crystal  symmetry  case  functional  remark  result  lab value
PdCu6Zn  #123  -  MACE-MPA-0 (machine-learned potential)  without LO-TO splitting  highest Γ-point phonon frequency 227 cm⁻¹  -
In2GaP2As  #119  under biaxial strain of +3% in the (001) plane  DFT-PBEsol  -  volume 25.0 A^3/atom  -
Y4AsSbBi2  #10  -  PET-MAD-S 1.6 (machine-learned potential)  -  minimum optical phonon frequency ω_min at the Γ point (imaginary modes negative) 52.54 cm⁻¹  -
RuPt5Al6  #12  -  SG4  doubtful: the cell and its end members may not have kept one structure  mixing enthalpy with respect to Pm-3m RuAl and Pm-3m PtAl -43.85 meV atom⁻¹  -
orthorhombic perovskite YInO3  -  -  DFT-PBEsol  -  volume 12.8 A^3/atom  YInO3 (P63cm): volume = 13.86 Å³/atom (diffraction)
CaPd2P4  #139  -  r2SCAN-L  -  volume 19.2 A^3/atom  -
Ba4Au2AsP  P2/m  -  DFT-r2SCAN  doubtful  m_e* 0.32 m₀  -
MgLaCuP2  #156  -  WC  -  m_e* 0.50 m₀  -
ScAgCd2  #225  +1.6% biaxial (111) strain at constant perpendicular cell length  WC  -  theoretical E_gap 0.00 eV  -
K2AlTlTe4  #121  -  DFT-PBEsol  -  bulk modulus K 20 GPa  -
NbMoN  #129  under biaxial strain of +1% in the (001) plane  MACE-MPA-0 (machine-learned potential)  -  strain energy per atom 3.630 meV atom⁻¹; half-trace of the in-plane stress tensor (compression negative) 4.533 GPa  -
Ga2Al2As2PSb  P2  -  DFT-r2SCAN  -  heat of formation -0.45 eV atom⁻¹  -
Sn3SSe2Te3  P3m1  -  DFT-HSE06  -  theoretical E_gap 0.00 eV  -
Sc2PdCu  #123  lattice fixed to that of Sc2PdAg  vdW-DF-cx  -  DOS near E_F (about ±0.2 eV) 0.826 states/eV per atom; mean carrier speed at the Fermi energy 4.449 10⁵ m/s  -
ilmenite CdSnO3  -  -  r2SCAN+D3(BJ)  -  minimum optical phonon frequency ω_min at the Γ point (imaginary modes negative) 110.8 cm⁻¹; average ε_∞ 4.308; long-wavelength index of refraction (isotropic average) 2.075  -
SrPb5Te6  #12  at a pressure of 3 GPa  DFT-r2SCAN  -  maximum first-shell Te–neighbour separation r_max 3.249 Å; dilatation ΔV/V -6.190 %  -
BaLaAgS3  #63  uniaxial strain ε = +1.5% along [001]  DFT-HSE06  -  maximum first-shell S–neighbour separation r_max 3.138 Å; average strain perpendicular to the loading direction -0.327 %  -
HfTiBS  #186  -  DFT-HSE06  -  heat of formation -1.25 eV atom⁻¹  -
double perovskite Ba2LuTaO6  -  -  DFT (LDA)  -  heat of formation -3.60 eV atom⁻¹  -
Al2NP  #31  under biaxial strain of -2% in the (001) plane  DFT-HSE06  -  theoretical E_gap 1.05 eV  -
2H-TaSe2  -  under +3.38% shear between [1-100] and [0001]  rVV10  -  theoretical E_gap 0.00 eV  unstrained TaSe2 (P63/mmc): band gap = 0 eV (a metal, no gap)
Cd2Zn4TeSSe4  P1  -  DFT (LDA)  doubtful: it includes the strain energy of another functional's geometry  heat of formation -0.60 eV atom⁻¹  -
GaAl3As3Sb  #156  under biaxial strain of -1.2% in the (0001) plane  DFT-HSE06  -  theoretical E_gap 0.95 eV  -
BeCd5Te6  #146  -  MACE-MPA-0+D3(BJ) (machine-learned potential)  -  volume 32.4 A^3/atom  -
ZrNi2Si2  #139  at a pressure of 10 GPa  DFT-r2SCAN  without LO-TO splitting  highest Γ-point phonon frequency 538 cm⁻¹  -
In2Ga3N3Bi2  R3m  -  DFT-PBEsol  without LO-TO splitting  highest Γ-point phonon frequency 675 cm⁻¹  -
TaPt  #51  -  HISS+SOC  -  theoretical E_gap 0.00 eV  TaPt (phase not stated): band gap = 0 eV (a metal, no gap)
SnHg2ZnS4  #121  -  DFT-r2SCAN  -  heat of formation -0.37 eV atom⁻¹  -
Fr2Mn2BrCl5  #38  uniaxial strain ε = +2.4% along [100]  DFT-r2SCAN  not the ground state  magnetic moment per atom 1.00 μ_B/atom  -
InAl3N4  #6  -  HSE06+BSE  -  n(589 nm) with excitonic effects 2.334  -
Sr3Al2As4  #15  at a pressure of 1 GPa  DFT-r2SCAN  -  volume 26.5 A^3/atom  -
YTiPtPd  #216  lattice fixed to that of YScPtPd  DFT-HSE06  -  theoretical E_gap 0.00 eV  -